Calculated properties

Formula & Space group & System & Functional & Result & measured \\
\hline
Ga4V2O9 & P-3c1 & - & r2SCAN+U & crystallographic density D$_{x}$ 5.89 g/cc; decomposition energy (negative if stable) 41 meV/atom & - \\
ZrTa4N & I4/mmm & - & r²SCAN & net magnetic moment μ 0.0 μB/atom & - \\
cesium dysprosium cadmium telluride CsDyCdTe$_{3}$ & Cmcm, #63 & - & HSEsol & E$_{form}$ -1.3 eV per atom & - \\
titanium copper oxide Ti$_{4}$CuO$_{2}$ & Cmcm, #63 & - & r²SCAN & modulus of rigidity (G) 96 GPa; modulus of elasticity in tension 247 GPa & - \\
zirconium niobium nitride Zr$_{4}$NbN$_{4}$ & I4/m, #87 & - & r2SCAN with the coupling to phonons & linear specific heat coefficient γ$_{el}$ (r2SCAN, incl. any SOC correction) 10.19 mJ/(mol K²) & - \\
iron cobalt gallium germanide Fe$_{4}$Co$_{8}$Ga$_{3}$Ge & R$\bar{3}$m, #166 & - & r2SCAN+DMFT at 600 K with a fixed double counting & relative change in resistivity for a tenfold reduction in the assumed scattering rate 8 %; DMFT power factor in the paramagnetic state at 600 K 3.2 μW/(cm K²); paramagnetic-state electron thermal conductivity at 600 K from dynamical mean-field theory 8.8 W/m-K & - \\
strontium tin oxide Sr$_{3}$Sn$_{2}$O$_{7}$ & Cmcm, #63 & - & Meep, on r2SCAN with the gap of HSE06 & wire-grid extinction ratio (ER) at λ = 193 nm 7.2 dB; pass-axis transmittance of the wire grid at 193 nm 64 % & - \\
cesium lanthanum silver sulfide CsLa$_{2}$AgS$_{4}$ & Cmcm, #63 & - & r2SCAN+rVV10 & E$_{form}$ -1.9 eV per atom & - \\
(0 1 0)-oriented K$_{6}$Si$_{10}$O$_{23}$ surface & Amm2, #38 & - & r²SCAN & surface energy γ 1.2 J/m2 & - \\
BaLaMgRuO$_{6}$ & R3, #146 & - & r²SCAN & maximum magnetic moment on an individual atom 1.53 μ_B; saturation magnetization 0.00 T; lowest energy among non-FM spin configurations, referenced to FM -32 meV per magnetic atom & - \\
beta-magnesium molybdate & C2/m, #12 & - & r2SCAN+rVV10 & mean atomic volume 13 Å^3/atom & volume 13.23 Å³/atom (293 K, diffraction) \\
sodium cadmium sulfide Na$_{2}$CdS$_{2}$ & P3m1, #156 & - & r2SCAN+rVV10 & mean atomic volume 22 Å^3/atom & - \\
intermetallic Sr$_{5}$Sn$_{3}$ & P6$_{3}$/mcm, #193 & wavelength: 633, thickness: 10 & r²SCAN & spectrally averaged (400–700 nm) volume-normalised absorption of a small nanosphere in water 21.6 μm² per μm³; spectrally averaged (700–1350 nm) volume-normalised absorption of a small nanosphere in water 6.1 μm² per μm³; avg. imaginary dielectric constant from band-to-band transitions (800–2500 nm) 13.6 & - \\
intermetallic Li$_{2}$CoGa$_{8}$ & P4/mmm, #123 & - & G0W0 from r2SCAN & excited-electron lifetime at 2 eV from one-shot GW 10.9 fs; inelastic mean free path (IMFP) of 2 eV electrons from G₀W₀ 9.9 nm; inelastic mean free path (IMFP) of 5 eV electrons from G₀W₀ 2.6 nm; G0W0 quasiparticle lifetime of holes 2 eV below the Fermi level 4.8 fs; inelastic mean free path (IMFP) of 2 eV holes from G₀W₀ 2.2 nm & - \\
X2-yttrium orthosilicate & - & - & r²SCAN & net magnetic moment μ 0.0 μB/atom & - \\
CsBiZnTe3 & Cmcm & - & r2SCAN+rVV10 & modulus of rigidity (G) 14 GPa; modulus of elasticity in tension 35 GPa & - \\
α′-FeCo & - & - & Meep, on r2SCAN & wire-grid extinction ratio (ER) at λ = 193 nm 9.2 dB; pass-axis transmittance of the wire grid at 193 nm 22 % & - \\
thallium hafnium telluride TlHfTe$_{2}$ & P$\bar{3}$m1, #164 & - & r²SCAN & net magnetic moment μ 0.0 μB/atom & - \\
cubic La6PrTe8 & #225 & - & r2SCAN+rVV10 & E$_{form}$ -1.8 eV per atom & - \\
FeNiAl5 & Cmcm & (130) surface, no spin & r²SCAN & surface energy γ 1.7 J/m2 & - \\
pseudobrookite-type aluminum titanate & - & - & r²SCAN & maximum directional lattice thermal conductivity at 300 K from the Boltzmann transport equation with r2SCAN 13.20 W/m-K & - \\
CaBeSi$_{2}$As$_{4}$ & I$\bar{4}$, #82 & - & strained cells' levels (r2SCAN, without spin-orbit coupling) & hole deformation potential 0.9 eV & - \\
Zr$_{2}$CAs & P6$_{3}$/mmc, #194 & - & r2SCAN+rVV10 & modulus of rigidity (G) 109 GPa; modulus of elasticity in tension 270 GPa & - \\
calcium copper oxide CaCu$_{2}$O$_{4}$ & I4$_{1}$/a, #88 & - & HSE06 & κ$_{ph}$ at 300 K along the most thermally conductive direction, from the BTE at the HSE06 level 18.65 W/m-K & - \\
BaSn2 & P-3m1 & (0001) surface & r2SCAN+rVV10 & vacuum work function 1.7 eV & - \\
strontium aluminum selenide SrAl$_{2}$Se$_{4}$ & Cccm, #66 & - & r2SCAN+rVV10 & incompressibility 37 GPa & - \\
Zn$_{2}$SnGeP$_{4}$ & I$\bar{4}$, #82 & - & Boltzmann equation in r2SCAN & relative coherence contribution to the lattice thermal conductivity at 300 K (BTE, r2SCAN) 0.24 %; anisotropy factor κ$_{lat}$(max)/κ$_{lat}$(min) at T = 300 K from the BTE with the r2SCAN meta-GGA 1.02; lattice thermal conductivity along the least conductive direction at 300 K (BTE, r2SCAN) 31.99 W/m-K; mode-averaged phonon linewidth normalized by frequency at 300 K with the r2SCAN meta-GGA 0.6 %; orientationally averaged κ$_{lat}$ at 300 K from r2SCAN 32.48 W/m-K & - \\
TlIBr & Pnna, #52 & - & HSE06 & theoretical minimum vertical gap between the valence and conduction bands 2.06 eV & - \\
niobium chromium nitride Nb$_{3}$Cr$_{3}$N & Fd$\bar{3}$m, #227 & - & r²SCAN & ω$_{p}$,mid/ω$_{p}$,max (principal values) 1; solar absorptivity of a planar surface 39 %; light transmittance τ$_{v}$ of a layer of thickness 10 nm under daylight illumination 14 %; −Re(ε)/Im(ε) at a wavelength of 633 nm 0.00; reflectivity at 633 nm 58 %; reflectance difference between polarizations at 633 nm 0 points & - \\
SrCu$_{2}$GeS$_{4}$ & P3$_{2}$21, #154 & - & r2SCAN+rVV10 & maximum directional lattice thermal conductivity at 300 K from the Boltzmann transport equation with r2SCAN 1.96 W/m-K & - \\
potassium scandium selenide KScSe$_{2}$ & R$\bar{3}$m, #166 & - & r²SCAN & incompressibility 45 GPa & - \\
α-Sr$_{2}$VO$_{4}$ & I4/mmm, #139 & - & r2SCAN+U & mean atomic volume 13 Å^3/atom & volume 13.22 Å³/atom (diffraction) \\